With DFT-PBEsol, we obtain for Ru substituting for In (site 4 of 4) in In4Sb3As (P3m1) (1 in 16) a DOS near EF (about ±0.4 eV) of 0.181 states/eV per atom.

With DFT-PBE, we obtain for a bismuth-on-niobium substitution (Bi_Nb) (site 1 of 3) in TaNb6C7 (R-3m) (with 16.7% bismuth) (remark: doubtful: the average over energy may be far from the value at the Fermi level itself, and can even change the other way) a DOS near EF (about ±0.4 eV) of 0.353 states/eV per atom.

Calculations on silicon carbide (SiC) (Cm) with DFT (LDA) (remark: doubtful) yield a DOS near EF (about ±0.4 eV) of 0.128 states/eV per atom.

Calculations on ordered TiSi0.5Ge0.5 (P21/m) with DFT-PBEsol yield a DOS near EF (about ±0.4 eV) of 0.451 states/eV per atom.

Calculations on a neutral bismuth antisite on the antimony site (Bi_Sb) in Ag2Li4BiSb (P4/nmm) (32 atoms per supercell) with r2SCAN+rVV10 yield a DOS near EF (about ±0.4 eV) of 0.153 states/eV per atom.

With DFT-PBEsol, we obtain for a zinc-on-palladium substitution (Zn_Pd) in La3Pd3As4 (I-43d) (with 8.33% zinc) a DOS near EF (about ±0.4 eV) of 0.701 states/eV per atom.

Calculations on RhPtCu6 (P-6m2) with DFT-PBEsol yield a DOS near EF (about ±0.4 eV) of 0.612 states/eV per atom.

Calculations on a neutral titanium antisite on the vanadium site (Ti_V) in TiVCo2Si2 (Pmn21) (24 atoms per supercell) with DFT-r2SCAN yield a DOS near EF (about ±0.4 eV) of 0.687 states/eV per atom.

Calculations on a nickel-on-iridium substitution (Ni_Ir) in C15 CaIr2 (1 of 16 replaced) with revTPSS yield a DOS near EF (about ±0.4 eV) of 0.824 states/eV per atom.

Calculations on a substitutional zinc dopant (Zn_Cu) in fcc copper (1 of 27 replaced) with DFT-r2SCAN (remark: doubtful: the k-mesh, or the interpolation on it, may be too coarse) yield a DOS near EF (about ±0.4 eV) of 0.306 states/eV per atom.

With rev-vdW-DF2, we obtain for Sn2Re2AsS7 (Cm) (dopants far apart) a DOS near EF (about ±0.4 eV) of 0.292 states/eV per atom.

Calculations on Hf7ZrCN7 (P1) with DFT-PBEsol yield a DOS near EF (about ±0.4 eV) of 0.235 states/eV per atom.

Calculations on NbSi3C4 (P3m1) with DFT-PBE yield a DOS near EF (about ±0.4 eV) of 0.307 states/eV per atom.

With DFT-PBE, we obtain for a neutral boron interstitial defect (B_i) in ordered W0.5Mo0.5N (P3m1) (36 atoms per supercell) a DOS near EF (about ±0.4 eV) of 0.571 states/eV per atom.

With PBE+D3(BJ), we obtain for a neutral tungsten vacancy (V_W) (site 2 of 3) in TaW3S7Se (P3m1) (36 atoms per supercell) a DOS near EF (about ±0.4 eV) of 0.276 states/eV per atom.

With r2SCAN+rVV10, we obtain for a manganese-on-tungsten substitution (Mn_W) in WNb2 (P-3m1) (+1% equibiaxial strain in (0001) ∥ cubic {111}, replacing 1 in every 9) a DOS near EF (about ±0.4 eV) of 0.815 states/eV per atom.

With optB88-vdW, we obtain for TaWO4 (P-6m2) (remark: doubtful) a DOS near EF (about ±0.4 eV) of 0.340 states/eV per atom.

Calculations on an iodine-on-tellurium substitution (I_Te) (next to 6 Ge) in Ge2SbAuTe5 (P3m1) (1 of 20 replaced) with DFT-PBE yield a DOS near EF (about ±0.4 eV) of 0.477 states/eV per atom.

Calculations on a sulfur-on-selenium substitution (S_Se) in petříčekite (copper diselenide) (with 25% sulfur) with DFT-PBEsol yield a DOS near EF (about ±0.4 eV) of 0.457 states/eV per atom.

With DFT-PBE, we obtain for Cr substituting for Fe in Li2Fe2PAs (P4mm) (1 in 8) a DOS near EF (about ±0.4 eV) of 0.546 states/eV per atom, a DOS spin polarization near EF of -29.26 %, a total spin moment ms of the cell of 4.257 Bohr magnetons and a largest single-site spin moment (m_max) of 1.561 Bohr magnetons.

With optB88-vdW, we obtain for Pb2Si3CGe4 (Cm) a DOS near EF (about ±0.4 eV) of 0.310 states/eV per atom.

Calculations on Ta3VNb2N6 (P31m) with DFT-PBEsol yield a DOS near EF (about ±0.4 eV) of 0.159 states/eV per atom and an energy relative to the composition-weighted average of Ta2NbN3 and V2NbN3 in their P-62m forms of 1.212 meV per atom.

Calculations on the neutral tantalum self-interstitial (Ta_i) in ordered Ta0.25Nb0.75Se2 (P3m1) (36 atoms per supercell) with optB88-vdW yield a DOS near EF (about ±0.4 eV) of 0.508 states/eV per atom.

Calculations on manganese diboride (MnB2) (P6/mmm) with DFT-r2SCAN yield a DOS near EF (about ±0.4 eV) of 0.137 states/eV per atom and a largest single-site spin moment (m_max) of 2.797 Bohr magnetons. In experiments on MnB2 (P6/mmm), the ordered moment is 2.6 μB (powder, for Mn, neutron diffraction).